Within GW (G0W0@PBE), PbTiO₃ (lead titanium oxide) (R3m, #160) is found to have a calculated minimum direct band gap of 3.751 eV.
Cd₃S₂Se (P3m1, #156) (under biaxial strain of -1% in the (0001) plane) was studied in PET-MAD-S 1.6+D3(BJ) (machine-learned potential), where its lowest zone-center optical phonon frequency (negative if imaginary) equals 29.92 cm^-1.
Cd2SSe (P3m1) (+1% uniaxial strain along [11-20]) was studied in PBEsol, where its directionally averaged hole effective mass (harmonic mean) equals 0.229 m_0, its total energy per atom referenced to zero strain equals 0.337 meV/atom and its uniaxial normal stress (compression negative) equals 0.459 GPa.
Within PBEsol, CuAsF₄ (Cmmm, #65) is found to have a lattice constant a of 6.731 Å, a length of lattice vector b of 7.101 Å, a lattice parameter c of 3.333 Å, a density of 4.471 g/cc, a ⟨d_NN⟩ of 2.082 Å and a shortest As–neighbor distance in the first coordination shell of 2.017 Å.
Within PBE, β-manganese(IV) oxide (P4₂/mnm, #136) (ε_[110] = +2.25%, uniaxial) is found to have a net spin moment of 0.01 μ_B/atom.
Within r2SCAN+rVV10, Ga2AlB3N6 (P3m1) is found to have a N(E) within ~0.4 eV of E_F of 0.239 states/eV per atom.
Within SCAN, ScPb2PTe6 (Fm-3m) is found to have a calculated electronic band gap of 0.00 eV.
Within LDA, Hg2Zn3SeTe4 (Imm2) (-3% biaxial strain in the (001) plane) (remark: doubtful) is found to have a total energy per atom referenced to zero strain of 10.46 meV/atom.
Within PBEsol, ordered In₀.₇₅Al₀.₂₅N (R3m, #160) (ε_biax = -3% in the (101̄0) plane, all other strains zero) is found to have a ⟨d_NN⟩ of 2.011 Å, a shortest N–neighbor distance in the first coordination shell of 1.830 Å and a maximum first-shell bond length around nitrogen of 2.134 Å.
Within PBE, tetragonal caesium lead iodide (under biaxial strain of +2% in the (001) plane) is found to have a directionally averaged hole effective mass (harmonic mean) of 0.229 m_0, a total energy per atom referenced to zero strain of 3.172 meV/atom and an average of the two in-plane principal stresses (tension taken as positive) of 0.493 GPa.
Within HSE06, Sr2PH (P4/mmm) (on the lattice of Sr2AsH) (remark: doubtful: the step to a band edge, which was taken from another method's bands, may not hold here) is found to have a calculated electronic band gap of 0.42 eV.
SiSn (P63mc) (-0.5% biaxial strain in the (0001) plane) was studied in PBE (remark: without LO-TO splitting), where its highest optical phonon frequency at Γ equals 339 cm^-1.
Within r2SCAN, VTa₆C₇ (Immm, #71) is found to have a ΔH_f of -0.71 eV atom⁻¹.
ordered PtS₀.₅Se₁.₅ (P1̄, #2) was studied in SevenNet-0 (machine-learned potential) (remark: doubtful: it includes the strain energy of another functional's geometry), where its ΔH_f equals -0.34 eV atom⁻¹.
ordered In₀.₄Al₀.₆P₀.₈As₀.₂ (R3m, #160) was studied in PBEsol, where its volume equals 22.8 Å³/atom.
Within CHGNet 0.3.0 (machine-learned potential), Fe₂O₃ (iron sesquioxide) (R3̄c, #167) (+2% uniaxial deformation along [112̄0], cell otherwise fixed) is found to have a total energy per atom referenced to zero strain of 2.697 meV/atom and a uniaxial normal stress (compression negative) of 4.030 GPa.
LiInS₂ (lithium indium disulfide) (R3m, #160) was studied in revTPSS, where its m_e* equals 0.20 m_0.
Au₂Ag₃Zr₃ (Pmm2, #25) was studied in PBEsol, where its ΔH_f equals -0.18 eV atom⁻¹.
WCu (P4/nmm) was studied in AM05, where its N(E) within ~0.2 eV of E_F equals 0.532 states/eV per atom and its mean Fermi speed equals 3.962 10⁵ m/s.
Within GLLB-SC, Li₆TeO₆ (lithium orthotellurate) (R3̄, #148) (under biaxial strain of +1.2% in the (0001) plane) is found to have a calculated minimum direct band gap of 6.006 eV.
gamma-nickel (ε_[001] = +0.8%, uniaxial) was studied in MACE-MPA-0 (machine-learned potential), where its volume equals 10.9 Å³/atom. Experimentally, unstrained Ni (Fm-3m) has a volume of 10.94 Å³/atom (293 K, diffraction).
YScO3 (P3m1) was studied in GW (G0W0@LDA), where its calculated electronic band gap equals 5.70 eV. When YScO3 (amorphous) is measured, the band gap is 6.0 eV (film).
NbSi₅C₆ (P3m1, #156) (under biaxial strain of +0.8% in the (0001) plane) was studied in PET-OMat-S (machine-learned potential), where its total energy per atom referenced to zero strain equals 1.921 meV/atom and its average of the two in-plane principal stresses (tension taken as positive) equals 3.413 GPa.
Fe₃C₄ (Fd3̄m, #227) (lattice fixed to that of Fe₃O₄) was studied in PBEsol, where its net spin moment equals 0.47 μ_B/atom.